{"formula": "β-LiGaO2", "xc": "PBEsol", "electronic permittivity": 3.36, "observed": "electronic permittivity = 3.02 (along c, by spectroscopic ellipsometry)"}
{"formula": "tetragonal RbPb2Br5", "sg": "#140", "xc": "LAK", "lattice constant a [Å]": 8.655, "lattice constant c [Å]": 14.578, "observed": "a = 8.445, c = 14.593 Å (tetragonal (NH4)Pb2Br5 type, 300 K, synchrotron X-ray powder diffraction)"}
{"formula": "rhombohedral Zn2In2S5", "sg": "#160", "xc": "r²SCAN0", "lattice constant a [Å]": 3.876, "lattice constant c [Å]": 45.557, "observed": "a = 3.85, c = 46.27 Å (IIIa, 300 K)"}
{"formula": "L12 FeNi3", "xc": "rev-vdW-DF2", "bulk modulus [GPa]": 207}
{"formula": "Ni2TiSn", "sg": "Fm-3m", "xc": "PBE", "volume [Å³ per atom]": 14.4, "observed": "volume = 14.11 Å³/atom (diffraction)"}
{"formula": "orthorhombic GdFeO3", "xc": "PBE0", "remark": "the highest polar mode's", "TO phonon at Γ [cm⁻¹]": 544}
{"formula": "zircon-type YCrO4", "xc": "revPBE", "spin moment of Cr [μB]": 0.76}
{"formula": "monoclinic GeP", "sg": "#12", "xc": "SCAN", "computed band gap [eV]": 0.97, "observed": "band gap = 0.9 eV"}
{"formula": "orthorhombic La4Ni3O10", "sg": "#64", "xc": "r²SCAN0", "spin moment of Ni [μB]": 1.51}
{"formula": "cubic Bi4Si3O12", "sg": "#220", "xc": "PBE0", "remark": "of the electrons alone, at long wavelengths", "refractive index": 1.92, "birefringence": 0.000, "observed": "refractive index = 2.05 (eulytine, at 589 nm)"}
{"formula": "spinel LiTi2O4", "sg": "#227", "xc": "RPBE", "remark": "the same as without the splitting, since it is a metal in RPBE", "highest phonon at Γ with LO-TO splitting [cm⁻¹]": 606}
{"formula": "gurimite (Ba3V2O8)", "xc": "r²SCAN", "formation energy [eV per atom]": -3.09}
{"formula": "trigonal RbFeMo2O8", "sg": "#164", "xc": "revTPSS", "remark": "in its own antiferromagnetic order", "net magnetic moment [μB per atom]": 0.00}
{"formula": "rock salt SrO", "case": "on the r2SCAN structure", "xc": "HISS", "computed band gap [eV]": 5.56, "observed": "band gap = 5.77 eV"}
{"formula": "alpha-AlH3", "xc": "MACE-MPA-0 (a learned potential that was trained on PBE), at its own relaxed structure and not DFT's", "formation energy [eV per atom]": 0.00, "observed": "formation enthalpy = -11.4 kJ/mol, or -0.02954 eV/atom (powder, calorimetry)"}
{"formula": "chalcopyrite MgSiP2", "sg": "#122", "case": "on the r2SCAN structure", "xc": "CAM-B3LYP", "computed least direct gap [eV]": 4.77, "observed": "band gap = 2.2 eV"}
{"formula": "tetragonal Tl4CdI6", "sg": "#128", "xc": "rVV10", "computed band gap [eV]": 1.77, "observed": "band gap = 2.8 eV (direct)"}
{"formula": "Zn3P2S8", "sg": "P-4n2", "xc": "PBE", "formation energy [eV per atom]": -0.47}
{"formula": "cubic Rh", "sg": "#225", "xc": "HSEsol", "isotropic shear modulus [GPa]": 189, "isotropic Young's modulus [GPa]": 474, "isotropic Poisson's ratio": 0.254, "elastic constant C11 [GPa]": 515, "elastic constant C12 [GPa]": 225, "elastic constant C13 [GPa]": 225, "observed": "shear modulus = 147 GPa (fcc), Young's modulus = 378.93 GPa (polycrystal, 298 K), Poisson's ratio = 0.26 (fcc, 293 K), C11 = 413 GPa (single crystal), C12 = 194 GPa (fcc, 300 K)"}
{"formula": "monoclinic Pb2Nb2O3(SeO3)4", "sg": "#15", "case": "on the r2SCAN structure", "xc": "TASK", "computed least direct gap [eV]": 3.55}
{"formula": "Ba-I", "xc": "rVV10", "lattice constant a [Å]": 4.928, "observed": "a = 5.025 Å (293 K)"}
{"formula": "cubic SrF2", "xc": "HSEsol", "lattice constant a [Å]": 5.737, "observed": "a = 5.8 Å"}
{"formula": "CrB-type YSi", "xc": "r²SCAN+D3", "lattice constant a [Å]": 4.265, "lattice constant b [Å]": 10.507, "lattice constant c [Å]": 3.821, "observed": "a = 4.26, b = 10.53, c = 3.83 Å (orthorhombic Cmcm, 300 K, powder XRD, on the paper's own axes)"}
{"formula": "marcasite-type FeSe2", "sg": "Pnnm", "xc": "HSE06+D3", "computed band gap [eV]": 1.89, "observed": "band gap = 1.0 eV (orthorhombic)"}
{"formula": "orthorhombic HoCoO3", "xc": "HSE06+D3", "lattice constant a [Å]": 5.335, "lattice constant b [Å]": 7.266, "lattice constant c [Å]": 5.060, "observed": "a = 5.416, b = 7.375, c = 5.144 Å (diffraction, on the paper's own axes)"}
{"formula": "cubic TmPt2", "sg": "#227", "xc": "HSE06+D3", "lattice constant a [Å]": 7.472, "observed": "a = 7.556 Å (MgCu2 type (C15))"}
{"formula": "C40 TaSi2", "sg": "P6422", "xc": "r²SCAN", "volume [Å³ per atom]": 14.4, "observed": "volume = 14.47 Å³/atom (diffraction)"}
{"formula": "monoclinic Ba2CuTeO6", "sg": "#12", "xc": "PBE+D3", "remark": "the highest of several in any direction", "LO phonon at Γ [cm⁻¹]": 644}
{"formula": "L12 HfRh3", "xc": "vdW-DF3-opt2", "longitudinal speed of sound [km/s]": 5.46, "transverse speed of sound [km/s]": 3.02, "Debye temperature [K]": 403, "observed": "Debye temperature = 400 K (calorimetric, annealed 3 h at 1700 C)"}
{"formula": "orthorhombic Mg2Cu", "sg": "#70", "xc": "LAK", "volume [Å³ per atom]": 18.1, "observed": "volume = 18.22 Å³/atom (diffraction)"}
{"formula": "Cs3Bi2Br9 perovskite", "xc": "HSE06", "computed band gap [eV]": 3.32, "observed": "optical gap = 2.58 eV (layered vacancy-ordered triple perovskite, powder, 300 K, diffuse reflectance)"}
{"formula": "orthorhombic Na3VB6O13", "sg": "#19", "xc": "PBEsol", "formation energy [eV per atom]": -2.43}